DFT results

Within DFT-r2SCAN, Mo3Ni in Pm-3n, #223 is found to have a modulus of rigidity of 114 GPa and a Young modulus of 299 GPa.

Fe3Al2Ge in P-3m1, #164 was studied in DFT-r2SCAN, where its modulus of rigidity equals 58 GPa and its Young modulus equals 149 GPa.

Within r²SCAN+rVV10, tetragonal Mo5Si3 in I4/mcm, #140 is found to have a modulus of rigidity of 134 GPa and a Young modulus of 344 GPa. In experiments on it, the shear modulus is 126 GPa (single crystal, average of single-crystal elastic constants) and the Young's modulus is 323 GPa (single crystal, average of single-crystal elastic constants).

Co9Ge4H2 in Fmm2, #42 was studied in DFT-r2SCAN, where its modulus of rigidity equals 59 GPa and its Young modulus equals 156 GPa.

Cd2Zn in Fm-3m was studied in DFT-r2SCAN, where its modulus of rigidity equals 17 GPa and its Young modulus equals 45 GPa.

rocksalt ScS in Fm-3m, #225 was studied in DFT-r2SCAN, where its modulus of rigidity equals 59 GPa and its Young modulus equals 149 GPa.

Within DFT-r2SCAN, CaOs2Al10 in Cmcm, #63 is found to have a modulus of rigidity of 76 GPa and a Young modulus of 188 GPa.

Within r²SCAN+U, Li2FeInO4 in I-4m2, #119 is found to have a modulus of rigidity of 69 GPa and a Young modulus of 174 GPa.

Pt3Ag4 in C2/m was studied in DFT-r2SCAN, where its modulus of rigidity equals 47 GPa and its Young modulus equals 128 GPa.

Within DFT-r2SCAN, Fe2Co3Al in P-3m1, #164 is found to have a modulus of rigidity of 123 GPa and a Young modulus of 307 GPa.

Within r²SCAN+rVV10, Y5Ge2Bi2 in Cmce, #64 is found to have a modulus of rigidity of 37 GPa and a Young modulus of 93 GPa.

Within r²SCAN+rVV10, Sc3Pt2 in P4/mbm, #127 is found to have a modulus of rigidity of 26 GPa and a Young modulus of 73 GPa.

Sr2Mn2Sb2O in P6_3/mmc, #194 was studied in r²SCAN+rVV10, where its modulus of rigidity equals 29 GPa and its Young modulus equals 74 GPa.

Na6FeO4 in Cmc2_1, #36 was studied in r²SCAN+U, where its modulus of rigidity equals 28 GPa and its Young modulus equals 73 GPa.

Within r²SCAN+rVV10, La4Ir2I3 in P-3m1, #164 is found to have a modulus of rigidity of 16 GPa and a Young modulus of 42 GPa.

Within r²SCAN+U, GdCuO3 in R-3c, #167 is found to have a modulus of rigidity of 75 GPa and a Young modulus of 198 GPa.

Within DFT-PBEsol, AlB2-type TaB2 is found to have a modulus of rigidity of 215 GPa and a Young modulus of 527 GPa. As measured, it has a shear modulus of 228 GPa (powder) and a Young's modulus of 550 GPa.

Within r²SCAN+D4, HgP2 in P-3m1 is found to have a modulus of rigidity of 16 GPa and a Young modulus of 42 GPa.

Sc4GaS3 in P6_3/mmc, #194 was studied in DFT-r2SCAN, where its modulus of rigidity equals 58 GPa and its Young modulus equals 144 GPa.

TiW3P4 in P-6m2, #187 was studied in DFT-r2SCAN, where its modulus of rigidity equals 145 GPa and its Young modulus equals 356 GPa.

CaCd(CO3)2 in R-3 was studied in DFT-r2SCAN, where its modulus of rigidity equals 34 GPa and its Young modulus equals 92 GPa.

Y2SO6 in P212121 was studied in DFT-r2SCAN, where its modulus of rigidity equals 76 GPa and its Young modulus equals 197 GPa.

CaPtF6 in R-3 was studied in r²SCAN+rVV10, where its modulus of rigidity equals 15 GPa and its Young modulus equals 38 GPa.

SrIn2As2 in P63/mmc was studied in DFT-r2SCAN, where its modulus of rigidity equals 33 GPa and its Young modulus equals 81 GPa.

Within r²SCAN+D4, Tm4S3 in R-3m, #166 is found to have a modulus of rigidity of 47 GPa and a Young modulus of 121 GPa.

Within DFT-r2SCAN, CaHg2Bi in I4/mmm, #139 is found to have a modulus of rigidity of 11 GPa and a Young modulus of 30 GPa.

BaCaMgP2 in Cmc2_1, #36 was studied in r²SCAN+rVV10, where its modulus of rigidity equals 33 GPa and its Young modulus equals 80 GPa.

Within r²SCAN+U, Zn2W3O8 in P6_3mc, #186 is found to have a modulus of rigidity of 76 GPa and a Young modulus of 203 GPa.

Tc3Ru in Pm-3m was studied in DFT-r2SCAN, where its modulus of rigidity equals 166 GPa and its Young modulus equals 425 GPa.

SrPtCd4 in P-6m2, #187 was studied in DFT-r2SCAN, where its modulus of rigidity equals 24 GPa and its Young modulus equals 63 GPa.

Within DFT-r2SCAN, Ti8ON3 in P2/m, #10 is found to have a modulus of rigidity of 114 GPa and a Young modulus of 288 GPa.

gray Se was studied in DFT-r2SCAN, where its modulus of rigidity equals 8 GPa and its Young modulus equals 19 GPa. Measurements on Se (P3121) find a shear modulus of 6.46 GPa (gray) and a Young's modulus of 23.4 GPa (hexagonal, isotropic average of single-crystal elastic constants, ultrasonics).